DFT results

When Ti4PdZn (P4/mmm) is calculated with r2SCAN, the mean Bader charge (Pd) is -1.48 e and the mean Bader charge (Zn) is -1.12 e. We ran r²SCAN+U on β-CrAsO₄ and found that its electron mass (along c) is 1.2 m_e, its electron mass (along b) is 1.4 m_e and its electron mass (along a) is 4.0 m_e. We ran r²SCAN+U on AgCuO₂ (C2) and found that its nearest neighbours (Cu–O) is 1.94 Å and its nearest neighbours (Ag–O) is 2.13 Å. When Sr₂Ni₄ZnAs₃ (P4̄m2) is calculated with r2SCAN, the absorption of a small sphere in water (400 to 700 nm) is 29 μm²/μm³ and the absorption of a small sphere in water (700 to 1350 nm) is 7.0 μm²/μm³. We ran r²SCAN shifted to the HSE06 gap on Cm₂(CN₂)NCl (Cmmm) and found that its refractive index at 589 nm (along a) is 2.39, its refractive index at 589 nm (along b) is 2.46 and its refractive index at 589 nm (along c) is 2.33. We ran r2SCAN on Sc6MgRu5 (Immm) and found that its computed band gap is 0.00 eV. We ran r²SCAN+U on MnPdRuO₆ (C2/c) and found that its energy above hull is 98 meV/atom and its density is 6.28 g/cm³. When Y3Rh2PdSn3 (P-62m) is calculated with r2SCAN, the shear modulus is 44.7 GPa, the Young's modulus is 118 GPa, the Poisson ratio is 0.32, the density is 8.15 g/cm³, the hydrostatic bulk modulus is 110 GPa and the universal anisotropy index is 1.6. When Ca₃Ag₃Zn₂ (Cmcm) is calculated with r2SCAN, the formation energy is -0.30 eV per atom. When LiIrF₅ (C2/c) is calculated with r²SCAN shifted to the HSE06 gap, the computed onset above band gap is 0.02 eV, the onset of direct absorption at 10 per μm is 4.05 eV, the direct absorption at 589 nm is 0.00 per μm and the efficiency of an ideal solar cell 0.5 μm thick by direct absorption is 12.0 %. We ran r2SCAN on MoCoIr2 (Ama2) and found that its states at Fermi level with spin-orbit coupling is 0.51 per eV per atom. We ran r2SCAN on VRh₄Ge₂ (R3̄m) and found that its electrons per atom (filled shells, V 3d) is 3.7, its band centre from the Fermi level (filled shells, V 3d) is -2.61 eV, its electrons per atom (filled shells, Rh 4d) is 8.4, its band centre from the Fermi level (filled shells, Rh 4d) is -3.16 eV, its electrons per atom (filled shells, Ge 4s) is 1.4 and its band centre from the Fermi level (filled shells, Ge 4s) is -9.90 eV. We ran r²SCAN+U on BaBe₂MnF₈ (C2/m) and found that its hole mass (along b) is 14 m_e. When RbSr2F6 (Fmmm) is calculated with r2SCAN, the mean Bader charge (Rb) is 0.91 e, the mean Bader charge (Sr) is 1.72 e and the mean Bader charge (F) is -0.73 e. When NiPtGa (Pnma) is calculated with r2SCAN, the field gradient Vzz (Ni) is 1.30 ×10²¹ V/m², the field gradient's asymmetry (Ni) is 0.73, the quadrupole coupling size (Ni) is 5.07 MHz, the highest NQR line (Ni) is 2.75 MHz, the field gradient Vzz (Ga) is 4.30 ×10²¹ V/m² and the field gradient's asymmetry (Ga) is 0.14. When HfPtCu₄ (F4̄3m) is calculated with r2SCAN, the field gradient Vzz (Hf) is 0.00 ×10²¹ V/m², the field gradient Vzz (Pt) is 0.00 ×10²¹ V/m², the field gradient Vzz (Cu) is -1.98 ×10²¹ V/m², the field gradient's asymmetry (Cu) is 0.00, the quadrupole coupling size (Cu) is 10.5 MHz and the highest NQR line (Cu) is 5.26 MHz. We ran r²SCAN+U+rVV10 on dittmarite-type NH₄CoPO₄·H₂O and found that its volume is 8.3 Å³ per atom. As measured, it has a volume of 8.44 Å³/atom (293 K, diffraction). We ran r2SCAN on TiFeIrGe (F4̄3m) and found that its nearest neighbours (Fe–Ge) is 2.61 Å, its nearest neighbours (Ti–Fe) is 2.61 Å and its nearest neighbours (Ti–Ir) is 2.61 Å. When BaVOF4 (Pca21) is calculated with r²SCAN+U, the distance to the next valence band of its spin is 0.00 eV and the distance to the valence top of the other spin is 2.02 eV. When AuCu3-type YIn3 (Pm-3m) is calculated with r2SCAN, the interband ε2 (3 eV) is 9.7 and the interband ε2 (5 eV) is 7.3. We ran r2SCAN on NaAu(IO₃)₄ (P1) and found that its mean Bader charge (Na) is 0.92 e, its mean Bader charge (Au) is 1.29 e, its mean Bader charge (I) is 2.68 e and its mean Bader charge (O) is -1.08 e. When CaPdSi (Imm2) is calculated with r2SCAN, the formation energy is -0.80 eV per atom. We ran r²SCAN+rVV10 shifted to the HSE06 gap on Hg(HF)₂(AsF₆)₂ (P1̄) and found that its refractive index at 589 nm (at 18° from c) is 1.45, its refractive index at 589 nm (at 41° from a) is 1.46 and its refractive index at 589 nm (at 40° from b) is 1.48. We ran r2SCAN on Zr₆PtIn (Pm3̄) and found that its volume is 21.2 Å³ per atom. We ran r²SCAN+rVV10 on RbSrZnBr₅ (C2/c) and found that its mean Bader basin volume (Rb) is 30.2 Å³, its mean Bader basin volume (Sr) is 19.6 Å³, its mean Bader basin volume (Zn) is 13.9 Å³ and its mean Bader basin volume (Br) is 43.9 Å³. When MnAuSe2 (R-3m) is calculated with r2SCAN, the states at the Fermi level per eV per atom of its element (Mn 3d) is 0.28, the states at the Fermi level per eV per atom of its element (Au 5d) is 0.069 and the states at the Fermi level per eV per atom of its element (Se 4p) is 0.32. When RaYAgS₃ (C2/m) is calculated with r²SCAN+rVV10 shifted to the HSE06 gap, the computed onset above band gap is 0.69 eV, the onset of direct absorption at 10 per μm is 3.48 eV, the direct absorption at 589 nm is 0.010 per μm and the efficiency of an ideal solar cell 0.5 μm thick by direct absorption is 10.8 %. When Y₃Rh₃Ga (Cmcm) is calculated with r2SCAN, the reflectance (450 nm) is 48 %, the reflectance (550 nm) is 47 %, the reflectance (633 nm) is 55 % and the reflectance (650 nm) is 55 %. When Ca₂PtScO₆ (P2₁/c) is calculated with r2SCAN, the elastic constant (C44) is 84.3 GPa, the elastic constant (C55) is 64.7 GPa, the elastic constant (C66) is 87.9 GPa, the elastic constant (C15) is -3.1 GPa, the elastic constant (C25) is -1.8 GPa and the elastic constant (C35) is 4.6 GPa. We ran r2SCAN on D024 ZrPd₃ (P6₃/mmc) and found that its resistivity times mean free path along worst axis is 41.3 ×10⁻¹⁶ Ω m². When ordered MoSe₀.₅S₁.₅ (P3m1) is calculated with r²SCAN+rVV10, the shear modulus is 38.6 GPa, the Young's modulus is 94.2 GPa, the Poisson ratio is 0.22, the density is 5.44 g/cm³, the hydrostatic bulk modulus is 40.6 GPa and the universal anisotropy index is 5.0. When La6IrGa2 (Amm2) is calculated with r2SCAN, the formation energy is -0.54 eV per atom.